compound  space group  experimental value  functional  result
T2-MgAl2C2  -  -  r²SCAN  net magnetic moment μ 0.0 Bohr magnetons per atom
Cd24Be7SnSe32  P-43m, #215  -  HSE06  calculated band gap 1.1 eV
La2Ru3Ge5  Ibam, #72  -  r²SCAN  formation energy per atom -0.7 eV/atom
thortveitite-type In2Si2O7  -  -  the study of doping limits (r²SCAN, against HSE06's band edges)  n-type Fermi-level limit below E_C -0.70 eV; Fermi-level limit for hole doping, measured upward from the top of the valence band 1.40 eV
TlAlSiO4  P21/c, #14  TlAlSiO4 (phase not stated): refractive index 1.78 (at 589 nm, middle principal value)  r²SCAN, of the electrons alone, at long wavelengths  n_max − n_min 0.031; index of refraction (n) 1.770
tetragonal BaCN2  -  -  r²SCAN+U ΔSCF, scaled to measurement  estimated lowest 4f→5d absorption energy of Ce³⁺ 2.70 eV
YGa  Cmcm, #63  volume 23.79 Å³/atom (diffraction)  r²SCAN+rVV10  volume per atom 24 A^3/atom
(110)-oriented Ta8W surface  I4/mmm, #139  -  r²SCAN+rVV10  specific surface energy 2.9 J m⁻²